First-principles data

[optB88-vdW] Ti2Pt2S3Se5 (Pm), +1.5% uniaxial strain along [001]: average DOS within approximately ±0.4 eV of the Fermi level = 0.256 states/eV per atom, E_strain = 0.190 meV atom⁻¹, uniaxial tensile stress (negative in compression) = 0.366 GPa
[PBEsol] rhombohedral ThNF (R-3m), +2.25% biaxial (0001) strain at constant perpendicular cell length: calculated smallest direct gap = 2.220 eV [experiment: unstrained ThNF (R-3m): band gap 3.0 eV (approximate experimental value)]